Relaxed structures from a DFT study of Bi on Zn's site in ZnTe (F-43m)

They can include metastable forms and reference structures, such as a clean host or a free molecule. Learned potentials proposed many of the starting structures, and made any amorphous part.

A periodic cell (64 Te and 64 Zn atoms), relaxed in r2SCAN+rVV10:
128
Lattice="-12.1628 0 12.1628 0 12.1628 12.1628 -12.1628 12.1628 0" pbc="T T T"
Zn -3.047 6.074 3.048
Zn -6.086 9.118 3.045
Zn -9.127 12.155 3.049
Zn -12.173 15.194 3.048
Zn -12.169 9.116 3.052
Te -4.567 4.554 4.568
Te -7.606 7.595 4.567
Te -10.646 10.635 4.569
Te -13.693 13.666 4.564
Zn -12.165 6.073 6.091
Zn -6.09 6.075 6.09
Zn -9.129 9.118 6.086
Zn -3.045 9.118 6.087
Zn -12.169 12.157 6.088
Zn -6.087 12.16 6.088
Zn -15.209 15.197 6.086
Zn -9.127 15.2 6.086
Zn -12.167 18.24 6.088
Te -7.607 4.553 7.609
Te -10.645 7.594 7.608
Te -4.567 7.594 7.607
Te -13.687 10.633 7.609
Te -7.608 10.636 7.608
Te -16.731 13.675 7.604
Te -10.648 13.674 7.603
Te -13.687 16.717 7.604
Zn -15.204 6.07 9.135
Zn -9.129 6.075 9.13
Zn -18.248 9.117 9.132
Zn -12.167 9.118 9.127
Zn -6.086 9.119 9.129
Zn -15.206 12.16 9.125
Zn -9.127 12.162 9.127
Zn -3.048 12.155 9.128
Zn -18.25 15.196 9.126
Zn -12.164 15.2 9.125
Zn -6.085 15.199 9.127
Zn -15.209 18.24 9.128
Zn -9.126 18.24 9.126
Zn -12.17 21.28 9.128
Te -10.649 4.552 10.65
Te -13.684 7.594 10.647
Te -7.606 7.594 10.646
Te -16.727 10.638 10.647
Te -10.644 10.636 10.646
Te -4.568 10.634 10.648
Te -19.769 13.677 10.648
Te -13.686 13.679 10.647
Te -7.601 13.674 10.649
Te -16.731 16.717 10.645
Te -10.648 16.718 10.649
Te -13.691 19.759 10.649
Zn -12.172 6.07 12.172
Zn -15.207 9.116 12.165
Zn -9.126 9.118 12.168
Zn -18.254 12.16 12.17
Zn -12.167 12.16 12.167
Zn -6.087 12.157 12.171
Zn -21.295 15.195 12.17
Zn -15.209 15.203 12.168
Zn -9.125 15.2 12.164
Zn -3.047 15.194 12.174
Zn -18.254 18.235 12.167
Zn -12.169 18.242 12.169
Zn -6.087 18.239 12.168
Zn -15.214 21.278 12.17
Zn -9.126 21.278 12.171
Zn -12.176 24.314 12.177
Te -13.689 4.553 13.691
Te -16.727 7.595 13.688
Te -10.646 7.594 13.686
Te -19.769 10.635 13.69
Te -13.686 10.634 13.686
Te -7.607 10.633 13.689
Te -22.811 13.672 13.69
Te -16.728 13.678 13.688
Te -10.646 13.68 13.687
Te -4.561 13.664 13.696
Te -19.772 16.714 13.688
Te -13.689 16.719 13.689
Te -7.603 16.716 13.69
Te -16.736 19.753 13.688
Te -10.647 19.759 13.692
Te -13.696 22.793 13.698
Zn -9.133 6.072 15.204
Zn -12.165 9.117 15.208
Zn -15.207 12.161 15.208
Zn -9.124 12.16 15.205
Zn -18.249 15.201 15.209
Zn -12.169 15.203 15.208
Zn -6.085 15.197 15.209
Zn -15.208 18.246 15.209
Zn -9.127 18.24 15.21
Zn -18.256 21.274 15.214
Zn -15.231 24.292 15.234
Te -13.687 7.595 16.728
Te -16.728 10.637 16.729
Te -10.646 10.639 16.728
Te -19.769 13.677 16.728
Te -13.687 13.678 16.73
Te -7.603 13.675 16.731
Te -22.812 16.716 16.726
Te -16.727 16.72 16.728
Te -10.643 16.716 16.731
Te -19.776 19.747 16.731
Te -13.685 19.754 16.737
Te -16.747 22.788 16.753
Zn -9.132 9.118 18.248
Zn -15.208 15.201 18.249
Zn -12.169 12.16 18.255
Zn -9.126 15.195 18.252
Zn -18.248 18.235 18.251
Zn -15.211 21.271 18.26
Zn -18.262 24.314 18.262
Te -13.689 10.636 19.77
Te -16.727 13.677 19.77
Te -10.646 13.675 19.772
Te -19.769 16.713 19.771
Te -13.686 16.715 19.773
Te -16.728 19.747 19.78
Te -22.812 19.759 19.772
Te -19.782 22.792 19.783
Zn -12.169 15.195 21.295
Zn -21.291 24.318 21.294
Te -13.689 13.672 22.813
Te -16.726 16.715 22.813
Te -19.77 19.758 22.812
Te -22.811 22.796 22.814

A periodic cell (1 Bi, 64 Te and 63 Zn atoms, charge -2, atomic moments summing to 0.7 μB), relaxed in r2SCAN+rVV10:
128
Lattice="-12.1628 0 12.1628 0 12.1628 12.1628 -12.1628 12.1628 0" pbc="T T T"
Zn -9.594 9.597 0.207
Zn -6.081 3.078 3.019
Zn -3.071 0.123 3.059
Te -10.661 10.651 4.525
Te -4.557 4.59 4.552
Te -7.612 7.622 4.55
Te -13.657 13.739 4.553
Zn -5.952 0.059 5.948
Zn -9.12 3.084 6.056
Zn -3.022 3.077 6.068
Zn -6.074 6.123 6.069
Zn -9.148 9.155 6.059
Zn -12.17 12.169 6.053
Te -7.594 4.594 7.587
Te -10.648 7.61 7.597
Te -4.55 7.621 7.606
Te -7.606 10.641 7.603
Te -13.69 10.654 7.595
Te -16.701 13.717 7.582
Te -10.65 13.686 7.596
Te -13.68 16.728 7.6
Zn -8.882 0.239 8.838
Zn -6.064 3.081 9.108
Zn -9.131 6.093 9.124
Zn -12.175 9.132 9.117
Zn -6.061 9.151 9.14
Zn -15.223 12.169 9.118
Zn -9.123 12.18 9.117
Zn -12.158 15.218 9.124
Zn -15.192 18.253 9.131
Te -10.644 4.573 10.638
Te -13.691 7.611 10.637
Te -7.601 7.609 10.642
Te -16.75 10.64 10.62
Te -10.645 10.649 10.64
Te -13.689 13.686 10.64
Te -7.602 13.686 10.645
Te -19.745 13.761 10.635
Te -16.718 16.732 10.641
Te -10.641 16.733 10.639
Te -4.529 10.655 10.653
Te -13.696 19.762 10.651
Bi -11.887 23.055 11.699
Zn -18.274 12.168 12.127
Zn -9.214 3 12.216
Zn -6.124 6.045 12.164
Zn -12.172 6.084 12.158
Zn -15.226 9.137 12.152
Zn -9.123 9.13 12.167
Zn -12.171 12.173 12.166
Zn -6.06 12.171 12.163
Zn -15.216 15.202 12.171
Zn -9.127 15.221 12.159
Zn -12.176 18.247 12.164
Zn -15.25 21.238 12.215
Te -22.925 13.606 13.576
Te -13.687 4.575 13.683
Te -16.739 7.604 13.664
Te -10.643 7.607 13.684
Te -13.687 10.643 13.683
Te -19.792 10.703 13.694
Te -7.6 10.652 13.682
Te -16.742 13.676 13.676
Te -10.643 13.685 13.686
Te -4.564 13.742 13.652
Te -19.798 16.693 13.675
Te -13.695 16.717 13.686
Te -7.599 16.733 13.673
Te -16.784 19.704 13.698
Te -10.674 19.732 13.721
Te -13.896 22.69 13.9
Zn -12.088 3.027 15.117
Zn -15.199 6.115 15.182
Zn -18.267 9.143 15.166
Zn -12.156 9.134 15.215
Zn -6.091 9.121 15.207
Zn -15.213 12.172 15.201
Zn -9.12 12.17 15.215
Zn -21.351 12.276 15.15
Zn -18.27 15.194 15.205
Zn -12.174 15.207 15.206
Zn -21.273 18.249 15.203
Zn -15.226 18.228 15.216
Zn -9.126 18.245 15.193
Zn -12.224 21.219 15.253
Te -13.681 7.607 16.726
Te -16.729 10.639 16.718
Te -10.626 10.641 16.741
Te -19.783 13.685 16.736
Te -13.688 13.682 16.726
Te -7.591 13.717 16.701
Te -22.795 16.703 16.688
Te -16.745 16.703 16.73
Te -10.649 16.734 16.714
Te -19.773 19.768 16.731
Te -16.671 22.808 16.66
Te -13.722 19.707 16.786
Zn -18.25 12.172 18.239
Zn -21.283 15.226 18.248
Zn -24.304 18.202 18.2
Zn -18.257 18.241 18.249
Zn -15.178 9.153 18.256
Zn -12.149 12.167 18.255
Zn -15.22 15.198 18.253
Zn -12.173 18.218 18.274
Zn -21.293 21.272 18.309
Zn -15.226 21.29 18.253
Te -19.561 22.833 19.574
Te -10.668 13.773 19.723
Te -22.87 19.705 19.732
Te -13.689 10.687 19.785
Te -16.734 13.675 19.767
Te -19.781 16.739 19.777
Te -13.69 16.705 19.774
Te -16.742 19.767 19.768
Zn -15.148 12.267 21.344
Zn -18.252 15.215 21.269
Zn -21.254 18.324 21.311
Zn -15.21 18.255 21.263
Zn -18.323 21.232 21.319
Zn -12.158 9.281 21.394
Zn -12.231 15.192 21.353
Te -21.884 22.351 21.898
Te -16.709 16.716 22.772
Te -13.624 13.669 22.9
Te -19.779 19.762 22.921
Zn -15.159 15.227 24.25
Zn -18.231 18.22 24.26

A periodic cell (1 Bi, 64 Te and 63 Zn atoms, atomic moments summing to 0.7 μB), relaxed in r2SCAN+rVV10:
128
Lattice="-12.1628 0 12.1628 0 12.1628 12.1628 -12.1628 12.1628 0" pbc="T T T"
Zn -9.015 9.043 0.027
Zn -3.099 3.118 0.071
Zn -9.126 6.097 3.038
Zn -3.042 6.089 3.047
Zn -6.1 3.06 3.056
Zn -12.139 9.043 3.149
Zn -3.149 0.086 3.192
Te -4.563 4.568 4.567
Te -7.602 7.605 4.562
Te -10.642 10.645 4.564
Te -13.675 13.711 4.587
Zn -0.013 6.018 6.02
Zn -6.143 12.14 6.022
Zn -6.08 0.007 6.088
Zn -9.109 3.058 6.065
Zn -3.043 3.064 6.101
Zn -6.076 6.099 6.088
Zn -9.129 9.123 6.08
Zn -12.176 12.153 6.086
Zn -9.136 15.181 6.053
Te -7.597 4.567 7.601
Te -10.645 7.592 7.599
Te -4.553 7.613 7.612
Te -13.691 10.63 7.604
Te -7.609 10.634 7.604
Te -16.724 13.686 7.603
Te -10.649 13.676 7.601
Te -13.686 16.735 7.617
Zn -8.975 0.084 9.02
Zn -12.095 3.115 9.068
Zn -6.062 3.064 9.12
Zn -9.118 6.088 9.122
Zn -12.167 9.115 9.12
Zn -6.081 9.131 9.129
Zn -15.207 12.16 9.119
Zn -9.129 12.162 9.121
Zn -12.164 15.203 9.122
Zn -6.098 15.186 9.106
Zn -9.123 18.219 9.104
Zn -15.187 18.273 9.142
Te -13.689 7.592 10.638
Te -7.603 7.6 10.641
Te -16.722 10.631 10.637
Te -10.645 10.636 10.641
Te -13.684 13.679 10.642
Te -7.606 13.677 10.647
Te -16.711 16.734 10.642
Te -10.646 16.722 10.647
Te -10.625 4.566 10.655
Te -4.556 10.646 10.654
Te -19.739 13.711 10.652
Te -13.668 19.8 10.661
Bi -0.526 11.517 11.647
Zn -6.148 6.016 12.152
Zn -12.17 6.082 12.158
Zn -15.206 9.116 12.16
Zn -9.125 9.119 12.164
Zn -18.24 12.154 12.151
Zn -12.166 12.159 12.16
Zn -6.092 12.161 12.168
Zn -21.357 15.132 12.207
Zn -15.205 15.203 12.162
Zn -9.127 15.203 12.164
Zn -12.165 18.249 12.162
Zn -6.066 18.214 12.174
Zn -15.301 21.211 12.204
Te -22.922 13.573 13.567
Te -13.672 4.567 13.704
Te -16.727 7.593 13.681
Te -10.645 7.596 13.681
Te -19.761 10.645 13.685
Te -13.685 10.636 13.682
Te -7.605 10.638 13.686
Te -16.725 13.676 13.678
Te -10.645 13.676 13.682
Te -4.581 13.688 13.701
Te -19.811 16.671 13.673
Te -13.68 16.721 13.681
Te -7.613 16.724 13.689
Te -16.811 19.67 13.689
Te -10.648 19.777 13.679
Te -13.997 22.555 14.059
Zn -21.367 12.194 15.122
Zn -24.282 15.133 15.134
Zn -18.245 9.123 15.198
Zn -12.163 9.119 15.201
Zn -6.099 9.103 15.204
Zn -15.205 12.162 15.198
Zn -9.122 12.164 15.205
Zn -18.274 15.18 15.191
Zn -12.163 15.203 15.2
Zn -21.298 18.217 15.193
Zn -15.223 18.218 15.204
Te -13.686 7.601 16.725
Te -16.722 10.635 16.718
Te -10.641 10.638 16.722
Te -19.814 13.65 16.675
Te -13.68 13.677 16.721
Te -7.6 13.681 16.727
Te -22.818 16.673 16.681
Te -16.747 16.692 16.713
Te -10.637 16.723 16.714
Te -19.777 19.735 16.714
Te -13.7 19.689 16.771
Te -16.774 22.773 16.775
Zn -15.198 9.131 18.248
Zn -9.124 9.103 18.23
Zn -12.159 12.162 18.235
Zn -15.222 15.185 18.229
Zn -18.254 18.223 18.237
Zn -12.153 18.212 18.262
Zn -15.204 21.262 18.255
Te -16.798 13.665 19.693
Te -10.626 13.686 19.748
Te -19.777 16.692 19.744
Te -13.699 16.714 19.741
Te -22.802 19.673 19.682
Te -19.719 22.772 19.719
Te -13.674 10.648 19.772
Te -16.727 19.732 19.763
Zn -15.278 12.179 21.214
Zn -24.288 21.216 21.193
Zn -15.203 18.228 21.286
Zn -18.233 21.263 21.285
Te -22.436 22.558 22.5
Te -13.883 13.929 22.611
Te -16.749 16.716 22.791
Te -19.72 19.691 22.79

A periodic cell (1 Bi, 27 Te and 26 Zn atoms, charge -1), relaxed in r2SCAN+rVV10:
54
Lattice="9.1221 0 -9.1221 0 9.1221 -9.1221 9.1221 9.1221 0" pbc="T T T"
Zn 12.232 12.252 -18.176
Zn 15.306 15.255 -18.116
Te 10.649 10.775 -16.684
Te 13.784 13.683 -16.657
Te 16.853 16.746 -16.704
Zn 12.191 15.174 -15.182
Zn 15.294 18.119 -15.209
Zn 15.274 12.172 -15.091
Zn 18.094 15.14 -15.14
Te 13.556 10.585 -13.808
Te 10.6 7.558 -13.684
Te 10.613 13.637 -13.714
Te 13.812 16.597 -13.693
Te 7.568 10.616 -13.646
Te 16.903 13.516 -13.541
Zn 12.298 18.15 -12.254
Zn 15.029 9.088 -12.18
Zn 12.159 12.141 -12.176
Zn 9.103 15.14 -12.189
Zn 12.163 6.128 -12.143
Zn 9.127 9.108 -12.149
Zn 6.062 12.155 -12.111
Zn 15.284 15.045 -12.142
Te 15.965 11.181 -10.997
Te 10.829 16.53 -10.825
Te 10.698 4.622 -10.58
Te 13.694 7.545 -10.57
Te 7.583 7.574 -10.633
Te 4.52 10.621 -10.622
Te 10.654 10.61 -10.626
Te 7.603 13.666 -10.61
Te 13.553 13.732 -10.601
Zn 9.094 6.082 -9.096
Zn 6.074 9.132 -9.116
Zn 12.161 9.097 -9.095
Zn 9.14 12.143 -9.103
Zn 2.98 6.069 -9.029
Zn 5.814 3.119 -8.914
Te 7.526 4.581 -7.572
Te 10.639 7.549 -7.569
Te 4.542 7.594 -7.596
Te 7.606 10.615 -7.577
Te 13.645 10.547 -7.487
Te 10.604 13.665 -7.549
Zn 3.044 3.046 -6.074
Zn 9.023 3.054 -6.051
Zn 2.917 9.057 -6.148
Zn 9.141 9.109 -6.066
Zn 6.062 6.129 -6.014
Te 10.747 10.561 -4.604
Te 4.552 4.559 -4.529
Te 7.593 7.634 -4.498
Zn 0.322 2.679 -2.685
Bi 9.215 9.764 -0.843

A periodic cell (1 Bi, 27 Te and 26 Zn atoms, charge -3), relaxed in r2SCAN+rVV10 with forces of up to 0.24 eV/Å left:
54
Lattice="9.1221 0 -9.1221 0 9.1221 -9.1221 9.1221 9.1221 0" pbc="T T T"
Zn 15.159 15.149 -18.124
Te 10.453 10.584 -16.783
Te 16.797 16.682 -16.797
Te 13.581 13.638 -16.646
Zn 12.057 9.228 -15.254
Zn 9.192 12.166 -15.2
Zn 18.136 15.151 -15.161
Zn 15.14 12.145 -15.14
Zn 12.13 15.237 -15.02
Te 14.072 16.783 -14.077
Te 10.585 7.594 -13.681
Te 7.599 10.698 -13.656
Te 13.612 10.614 -13.625
Te 16.658 13.633 -13.59
Te 10.518 13.669 -13.614
Zn 12.133 6.132 -12.126
Zn 9.082 9.13 -12.143
Zn 15.245 9.229 -12.07
Zn 12.128 12.217 -12.13
Zn 15.05 15.243 -12.15
Zn 9.019 3.014 -12.024
Zn 9.125 15.343 -11.818
Te 11.839 16.404 -11.85
Te 10.6 4.594 -10.602
Te 7.535 7.599 -10.625
Te 13.686 7.596 -10.582
Te 10.601 10.629 -10.592
Te 4.531 10.716 -10.576
Te 7.501 13.59 -10.559
Te 16.767 10.592 -10.47
Te 13.615 13.689 -10.544
Bi 9.85 16.978 -9.851
Zn 15.192 12.176 -9.208
Zn 9.06 6.103 -9.055
Zn 5.986 9.097 -9.09
Zn 12.154 9.125 -9.069
Zn 11.824 15.354 -9.131
Zn 12.019 3.018 -9.008
Zn 9.047 12.127 -9.037
Te 7.548 4.564 -7.554
Te 4.45 7.585 -7.584
Te 13.667 10.698 -7.599
Te 10.625 7.597 -7.529
Te 7.534 10.577 -7.529
Te 10.576 13.6 -7.509
Zn 6.357 0.169 -6.349
Zn 6.072 6.182 -6.069
Zn 3.006 3.058 -6.037
Zn 9.096 9.096 -5.978
Te 4.539 4.596 -4.539
Te 7.581 7.586 -4.453
Te 10.591 10.71 -4.53
Zn 3.482 0.36 -3.461
Zn 6.034 3.061 -2.999

A periodic cell (1 Bi, 27 Te and 26 Zn atoms, charge -3), relaxed in r2SCAN+rVV10 with forces of up to 0.22 eV/Å left:
54
Lattice="9.1221 0 -9.1221 0 9.1221 -9.1221 9.1221 9.1221 0" pbc="T T T"
Zn 15.157 15.191 -18.122
Te 16.87 16.713 -16.872
Te 10.475 10.637 -16.756
Te 13.586 13.658 -16.666
Zn 12.06 9.232 -15.247
Zn 9.24 12.244 -15.161
Zn 15.139 12.195 -15.107
Zn 18.068 15.167 -15.123
Zn 12.164 15.29 -15.058
Te 14.141 16.841 -14.205
Te 10.563 7.614 -13.682
Te 7.619 10.746 -13.669
Te 13.604 10.627 -13.618
Te 10.579 13.754 -13.575
Te 16.554 13.725 -13.523
Zn 12.112 6.162 -12.117
Zn 9.043 9.13 -12.15
Zn 15.243 9.248 -12.065
Zn 12.115 12.203 -12.103
Zn 18.093 12.193 -12.056
Zn 14.749 15.42 -12.005
Zn 9.187 15.361 -11.779
Te 12.099 16.426 -11.774
Te 10.582 4.615 -10.608
Te 7.484 7.622 -10.621
Te 13.67 7.624 -10.579
Te 10.562 10.63 -10.593
Te 4.523 10.74 -10.622
Te 16.81 10.578 -10.48
Te 7.518 13.633 -10.549
Te 13.621 13.57 -10.451
Bi 10.048 16.963 -9.843
Zn 6.143 3.003 -9.135
Zn 9.036 6.125 -9.073
Zn 5.944 9.128 -9.089
Zn 12.138 9.149 -9.067
Zn 11.869 15.187 -9.054
Zn 12.031 3.041 -9.039
Zn 9.017 12.125 -9.022
Te 4.444 7.579 -7.57
Te 13.657 10.71 -7.581
Te 7.563 4.591 -7.529
Te 10.599 7.621 -7.538
Te 7.491 10.595 -7.511
Te 10.517 13.566 -7.433
Zn 6.454 0.241 -6.436
Zn 3.003 3.055 -5.983
Zn 6.072 6.21 -6.045
Zn 9.066 9.115 -5.978
Te 4.531 4.622 -4.52
Te 10.57 10.696 -4.502
Te 7.595 7.589 -4.423
Zn 3.552 0.375 -3.592
Zn 6.05 3.103 -2.991

A periodic cell (1 Bi, 64 Te and 63 Zn atoms, charge -3), relaxed in r2SCAN+rVV10:
128
Lattice="-12.1628 0 12.1628 0 12.1628 12.1628 -12.1628 12.1628 0" pbc="T T T"
Zn -15.045 12.185 2.908
Zn -6.014 3.062 2.998
Te -10.654 10.628 4.516
Te -13.623 13.724 4.521
Te -4.528 4.592 4.551
Te -7.598 7.605 4.551
Zn -5.724 0.172 5.745
Zn -2.958 3.084 6.04
Zn -12.156 12.157 6.04
Zn -9.102 3.056 6.083
Zn -6.053 6.124 6.071
Zn -9.139 9.14 6.053
Te -7.575 4.591 7.586
Te -10.642 7.599 7.596
Te -4.529 7.608 7.611
Te -13.685 10.64 7.587
Te -7.598 10.632 7.602
Te -10.642 13.675 7.599
Te -16.649 13.75 7.567
Te -13.648 16.733 7.6
Zn -8.601 0.344 8.611
Zn -6.041 3.089 9.108
Zn -9.122 6.081 9.126
Zn -12.171 9.125 9.119
Zn -6.047 9.141 9.139
Zn -15.228 12.147 9.107
Zn -9.111 12.171 9.121
Zn -12.162 15.195 9.134
Zn -15.207 18.203 9.134
Zn -12.215 2.992 9.222
Zn -9.116 18.272 9.154
Zn -12.096 21.413 9.477
Te -10.637 4.571 10.648
Te -13.687 7.602 10.643
Te -7.591 7.602 10.644
Te -16.77 10.64 10.62
Te -10.638 10.641 10.647
Te -13.697 13.659 10.644
Te -19.711 13.793 10.631
Te -4.502 10.63 10.653
Te -7.582 13.667 10.658
Te -16.713 16.708 10.66
Te -10.647 16.699 10.66
Te -13.735 19.65 10.672
Zn -15.236 9.131 12.145
Zn -18.326 12.13 12.137
Zn -12.154 6.092 12.176
Zn -9.106 9.129 12.179
Zn -12.169 12.155 12.179
Zn -6.015 12.157 12.166
Zn -21.349 15.172 12.222
Zn -15.238 15.155 12.191
Zn -9.12 15.19 12.171
Zn -18.252 18.222 12.172
Zn -12.198 18.195 12.203
Zn -6.052 18.178 12.171
Zn -15.17 21.235 12.218
Zn -9.414 21.317 12.187
Te -22.903 13.648 13.606
Te -13.627 22.768 13.636
Te -13.665 4.571 13.694
Te -16.725 7.602 13.686
Te -10.624 7.611 13.704
Te -19.833 10.618 13.661
Te -13.688 10.627 13.695
Te -7.568 10.645 13.693
Te -16.767 13.636 13.694
Te -10.634 13.659 13.707
Te -4.501 13.715 13.651
Te -13.712 16.649 13.719
Te -19.769 16.707 13.686
Te -7.59 16.695 13.7
Te -16.741 19.72 13.706
Te -10.673 19.606 13.794
Zn -21.345 12.235 15.116
Zn -15.158 6.124 15.196
Zn -12.135 9.142 15.243
Zn -18.27 9.166 15.164
Zn -15.216 12.156 15.223
Zn -9.086 12.152 15.232
Zn -24.195 15.23 15.164
Zn -18.263 15.185 15.222
Zn -12.179 15.159 15.242
Zn -15.22 18.209 15.228
Zn -21.238 18.253 15.225
Zn -12.223 21.229 15.186
Zn -18.221 21.277 15.232
Zn -9.114 18.174 15.259
Te -16.522 22.804 16.549
Te -16.722 10.617 16.742
Te -19.784 13.656 16.729
Te -7.553 13.739 16.677
Te -22.773 16.755 16.747
Te -13.65 7.612 16.757
Te -10.6 10.643 16.769
Te -13.68 13.636 16.77
Te -16.737 16.693 16.753
Te -10.649 16.68 16.754
Te -13.706 19.716 16.771
Te -19.76 19.778 16.759
Zn -18.235 12.173 18.246
Zn -21.267 15.211 18.25
Zn -15.14 9.173 18.289
Zn -12.132 12.129 18.316
Zn -15.207 15.182 18.273
Zn -12.173 18.205 18.272
Zn -24.251 18.275 18.293
Zn -18.23 18.258 18.272
Zn -15.238 21.253 18.266
Zn -21.244 21.337 18.387
Te -19.309 22.894 19.299
Te -10.634 13.757 19.746
Te -16.713 13.653 19.796
Te -19.766 16.724 19.786
Te -13.678 16.693 19.796
Te -22.838 19.791 19.838
Te -16.782 19.8 19.827
Te -13.623 10.62 19.851
Zn -18.231 15.209 21.288
Zn -15.222 18.258 21.252
Zn -18.499 21.374 21.342
Zn -15.091 12.238 21.35
Te -21.426 22.479 21.695
Te -16.694 16.712 22.801
Te -13.566 13.602 22.939
Te -19.772 19.67 22.942
Bi -23.506 23.029 23.62
Zn -15.112 15.194 24.233

A periodic cell (1 Bi, 27 Te and 26 Zn atoms, charge -3), relaxed in r2SCAN+rVV10 with forces of up to 0.12 eV/Å left:
54
Lattice="9.1221 0 -9.1221 0 9.1221 -9.1221 9.1221 9.1221 0" pbc="T T T"
Zn 12.074 12.152 -18.054
Zn 15.154 15.144 -18.047
Te 16.889 16.701 -16.856
Te 10.474 10.501 -16.848
Te 13.555 13.698 -16.539
Zn 12.09 9.249 -15.231
Zn 18.163 15.184 -15.154
Zn 15.142 12.173 -15.114
Zn 11.98 15.376 -14.749
Te 14.194 16.789 -14.122
Te 10.616 7.609 -13.661
Te 7.593 10.676 -13.663
Te 13.642 10.61 -13.586
Te 10.427 13.499 -13.637
Te 16.724 13.638 -13.584
Zn 15.149 15.262 -12.178
Te 11.682 16.422 -12.181
Zn 12.145 6.147 -12.083
Zn 9.104 9.144 -12.133
Zn 12.128 12.209 -12.112
Zn 9.082 3.023 -11.996
Zn 15.279 9.223 -12.029
Zn 9.045 15.091 -11.888
Te 7.579 7.61 -10.589
Te 10.619 10.631 -10.556
Te 4.502 10.658 -10.561
Te 13.544 13.836 -10.609
Te 10.642 4.591 -10.545
Te 13.717 7.599 -10.543
Te 16.743 10.669 -10.456
Te 7.424 13.516 -10.508
Bi 9.769 16.947 -10.083
Zn 15.124 12.299 -9.283
Zn 11.747 15.45 -9.182
Zn 6.017 9.109 -9.057
Zn 9.1 6.108 -9.011
Zn 12.182 9.134 -9.037
Zn 9.052 12.121 -9.001
Te 7.527 4.571 -7.57
Te 4.438 7.586 -7.595
Te 13.698 10.758 -7.625
Te 10.645 7.619 -7.487
Te 7.547 10.579 -7.477
Te 10.589 13.647 -7.534
Zn 6.42 0.201 -6.438
Zn 9.122 2.939 -6.191
Zn 3.011 3.107 -6.052
Zn 6.062 6.205 -6.064
Zn 9.123 9.108 -5.913
Te 4.542 4.614 -4.521
Te 10.647 10.746 -4.514
Te 7.578 7.569 -4.426
Zn 3.615 0.339 -3.543
Zn 5.989 3.009 -3.006

A periodic cell (1 Bi, 64 Te and 63 Zn atoms, charge -3), relaxed in r2SCAN+rVV10:
128
Lattice="-12.1628 0 12.1628 0 12.1628 12.1628 -12.1628 12.1628 0" pbc="T T T"
Te -4.563 4.585 4.526
Te -7.621 7.603 4.528
Te -10.673 10.621 4.501
Te -13.663 13.703 4.494
Zn -5.759 0.182 5.737
Zn -9.123 3.089 6.038
Zn -3.005 3.058 6.008
Zn -9.154 9.137 6.041
Zn -12.18 12.152 6.016
Zn -12.195 18.151 6.04
Zn -6.081 6.118 6.051
Zn -6.101 12.163 6.074
Zn -9.134 15.203 6.069
Te -7.595 4.585 7.575
Te -10.653 7.597 7.59
Te -4.559 7.598 7.594
Te -13.699 10.638 7.573
Te -7.617 10.62 7.597
Te -16.676 13.745 7.558
Te -10.666 13.66 7.581
Te -13.714 16.681 7.591
Zn -8.626 0.345 8.636
Zn -6.094 3.049 9.102
Zn -3.118 5.993 9.113
Zn -9.134 6.077 9.12
Zn -12.185 9.122 9.108
Zn -6.061 9.132 9.133
Zn -15.238 12.15 9.089
Zn -9.128 12.168 9.11
Zn -12.18 15.182 9.118
Zn -9.168 18.267 9.113
Zn -12.238 21.278 9.4
Te -10.653 4.568 10.64
Te -13.704 7.601 10.627
Te -7.604 7.597 10.641
Te -16.756 10.637 10.619
Te -10.652 10.634 10.637
Te -13.71 13.652 10.638
Te -7.607 13.673 10.643
Te -10.668 16.69 10.647
Te -4.531 10.622 10.653
Te -19.745 13.751 10.652
Te -16.769 16.67 10.658
Te -13.828 19.585 10.685
Zn -15.233 9.132 12.146
Zn -18.317 12.117 12.145
Zn -9.499 21.41 12.084
Zn -9.229 2.993 12.223
Zn -12.178 6.085 12.161
Zn -9.128 9.119 12.169
Zn -12.184 12.148 12.171
Zn -6.056 12.152 12.151
Zn -15.25 15.149 12.18
Zn -9.146 15.191 12.167
Zn -18.29 18.196 12.178
Zn -12.217 18.181 12.197
Zn -15.217 21.216 12.227
Te -16.767 7.609 13.647
Te -19.867 10.613 13.623
Te -22.944 13.591 13.56
Te -4.536 13.711 13.631
Te -7.612 16.739 13.645
Te -13.653 22.753 13.618
Te -13.704 4.567 13.666
Te -10.643 7.598 13.693
Te -13.694 10.621 13.699
Te -7.598 10.635 13.685
Te -16.771 13.626 13.689
Te -10.654 13.652 13.701
Te -13.732 16.641 13.716
Te -19.809 16.692 13.694
Te -10.691 19.648 13.734
Te -16.793 19.701 13.716
Zn -18.302 9.169 15.135
Zn -21.365 12.23 15.098
Zn -2.927 12.161 15.054
Zn -24.24 15.185 15.104
Zn -6.056 15.246 15.115
Zn -15.211 6.119 15.154
Zn -12.145 9.123 15.243
Zn -15.227 12.146 15.226
Zn -9.116 12.137 15.23
Zn -12.201 15.145 15.24
Zn -18.284 15.172 15.205
Zn -15.245 18.199 15.222
Zn -9.15 18.204 15.204
Zn -21.25 18.27 15.248
Zn -18.291 21.237 15.248
Zn -12.241 21.224 15.168
Te -16.576 22.794 16.541
Te -7.578 13.749 16.646
Te -13.697 7.591 16.721
Te -16.754 10.61 16.722
Te -19.806 13.645 16.715
Te -22.807 16.703 16.69
Te -16.773 16.685 16.74
Te -10.674 16.707 16.711
Te -13.722 19.71 16.747
Te -10.626 10.636 16.784
Te -13.702 13.63 16.777
Te -19.859 19.829 16.821
Zn -18.295 18.259 18.22
Zn -15.243 21.268 18.233
Zn -15.174 9.159 18.264
Zn -12.14 12.129 18.34
Zn -15.237 15.183 18.262
Zn -12.189 18.215 18.257
Zn -21.396 21.436 18.609
Te -19.286 22.914 19.354
Te -10.642 13.803 19.724
Te -13.68 10.614 19.83
Te -16.748 13.655 19.781
Te -19.797 16.72 19.765
Te -13.7 16.699 19.775
Te -22.978 19.629 19.776
Te -16.759 19.755 19.76
Zn -15.231 18.241 21.249
Zn -18.346 21.317 21.249
Zn -15.139 12.236 21.341
Zn -18.26 15.213 21.267
Zn -12.241 15.171 21.36
Te -21.765 22.474 21.363
Te -16.768 16.759 22.779
Te -19.858 19.811 22.821
Te -13.633 13.646 22.909
Bi -23.66 23.002 23.479
Zn -15.187 15.226 24.207
Zn -18.317 18.294 24.24
